DFT results

At the r²SCAN level, Na14Cd2O9 in P-3 shows a volume of 14.7 Å³/atom.
At the r²SCAN level, CsRb4I5 (cesium rubidium iodide) in Pmma shows a volume of 62.0 Å³/atom.
According to r²SCAN, WRuB (tungsten ruthenium boride) in Cmcm (no spin) has a volume of 11.6 Å³/atom.
At the r²SCAN level, gadolinium trichloride (GdCl3) in R-3c shows a volume of 29.4 Å³/atom. Experimentally, GdCl3 (P63/m) has a volume of 24.09 Å³/atom (diffraction).